Experimentally, MgGeN2 (Pna21) has a band gap of 4.28 eV (film, optical transmittance). MgGeN2 [R-3m] (+1% biaxial strain in the (0001) plane) was studied in HSE06@PBE, where its computed smallest direct gap equals 3.968 eV.
ScB7P8 [P-6m2] was studied in GFN1-xTB (tight binding), where its computed smallest direct gap equals 0.399 eV.
Within GW (G₀W₀@PBEsol), Sc₂Ge₂Te₅ [P3̄m1, #164] is found to have a computed smallest direct gap of 1.027 eV.
In the lab, unstrained GeO2 (rutile, P42/mnm) shows a band gap of 4.68 eV (10 K, optical absorption). Within LDA, pyrite-type GeO₂ (keeping the RuO₂ lattice) is found to have a computed smallest direct gap of 0.410 eV.
Within r²SCAN, a 2D sheet of Bi₂SeTe₂ is found to have a computed smallest direct gap of 1.435 eV.
Within HSE06@PBE, AlGaPSb [Pm, #6] is found to have a computed smallest direct gap of 1.127 eV.
Zn₄SSe₂Te [I4̄, #82] (+0.75% uniaxial deformation along [100]) was studied in HSE06@PBE, where its computed smallest direct gap equals 2.048 eV.
CdCo₂SnO₆ [R3, #146] was studied in PBEsol, where its computed smallest direct gap equals 0.785 eV.
Within PBE, Ag2TaSbO6 [R-3] is found to have a computed smallest direct gap of 1.702 eV.
SrZrO₃ [Cmcm, #63] was studied in r²SCAN, where its computed smallest direct gap equals 4.214 eV.
As measured, unstrained AgAlTe2 (chalcopyrite, I-42d) has a band gap of 2.27 eV (direct). Within PBE, AgAlTe₂ [I4̄2d, #122] ((001)-plane biaxial strain: +0.75%) is found to have a computed smallest direct gap of 1.014 eV.
As measured, unstrained Si3N4 (P31c) has an optical gap of 5.6 eV (powder, diffuse reflectance edge). α-Si₃N₄ ((0001)-plane biaxial strain: -0.75%) was studied in HSE06@PBE, where its computed smallest direct gap equals 6.312 eV.
Measurements on Sc2S3 (Fddd) find an optical gap of 2.53 eV (at an unstated temperature, by diffuse reflectance, on a powder). Within PBE, Sc₂S₃ [C2/m, #12] (uniaxial [010] strain of +1%, laterally clamped) is found to have a computed smallest direct gap of 1.538 eV.
Within HSE06@PBE, InGa₃S₄ [P3m1, #156] (+1.5% uniaxial deformation along [11̄00]) is found to have a computed smallest direct gap of 1.879 eV.
Within PBE, W₂MoO₉ [Cmmm, #65] (+2% biaxial (010) strain at constant perpendicular cell length) is found to have a computed smallest direct gap of 0.905 eV.
In experiments on Pb2ScNbO6 (alloy, Pm-3m), the band gap is 3.2 eV (optical absorption edge). Pb₂ScNbO₆ [P4/mmm, #123] was studied in HSEsol, where its computed smallest direct gap equals 2.399 eV.